Computed values

Cs2AlGaC4O12 (P-1), uniaxially strained by +2% along [100], zero transverse strain | RS-DDH | calculated E_g^dir 7.915 eV | median energy of optical transitions 16.88 eV
MgS (Cmcm) | DD-RSH-CAM | calculated E_g^dir 4.918 eV
K3Ag2AuAs2 (C2/m), +1.2% equibiaxial strain in (001) | HSE06 hybrid DFT | calculated E_g^dir 1.617 eV
TiPt2S5Se (P3m1), +1% equibiaxial strain in (0001) | M06-SX | calculated E_g^dir 1.152 eV
Li2MgCl4 (Cmmm) | PBEsol+D3(BJ) | calculated E_g^dir 5.748 eV
Mg2CdZnS4 (P3m1) | TASK | calculated E_g^dir 3.568 eV
Cs3K3H4F2 (C2) | HSE06 hybrid DFT | calculated E_g^dir 4.063 eV
barium sulphide (Pm-3m) | HLE17 | calculated E_g^dir 2.387 eV; vs measured: BaS (NaCl type, Fm-3m): smallest direct gap 3.94 eV (single crystal, 2 K, direct gap at X point)
ZnAc2O4 (I4/mmm), +0.5% biaxial strain in the (001) plane | AK13 | calculated E_g^dir 4.222 eV
3R-CuCNS, -3% equibiaxial strain in (10-10) | HSEsol | calculated E_g^dir 3.156 eV; vs measured: CuCNS (rhombohedral beta-CuCNS, R3m): smallest direct gap 3.84 eV (film, UV-vis absorption)
Hg2Zn3S5 (R3m) | DFT (PBEsol) | calculated E_g^dir 0.513 eV
CaAg2GeS4 (I-42m), uniaxial strain ∥ [001]: -1% | HSE06 hybrid DFT | calculated E_g^dir 1.763 eV | total energy per atom referenced to zero strain 0.389 meV/atom | applied uniaxial stress (σ > 0 for tension) -0.531 GPa
BaF2 (P4/nmm), -1.5% uniaxial strain along [110] | HSE06 hybrid DFT | calculated E_g^dir 8.475 eV | total energy per atom referenced to zero strain 0.460 meV/atom | applied uniaxial stress (σ > 0 for tension) -0.549 GPa; vs measured: unstrained BaF2 (Fm-3m): smallest direct gap 11.0 eV (far-UV reflectance)
SnPt2Se6 (C2/m) | HLE17 | calculated E_g^dir 1.064 eV
C5H4N2O3S2 (P-1), -1.2% equibiaxial strain in (001) | DFT-LDA | calculated E_g^dir 2.271 eV
Mg4Te2I3Br (Cm) | HSE06+D3(BJ) | calculated E_g^dir 2.241 eV | harmonic mean of the directional hole effective masses 0.398 mₑ | Hill shear modulus 16.50 GPa | VRH-averaged elastic modulus E 41.31 GPa | Poisson's ratio (Voigt–Reuss–Hill average) 0.252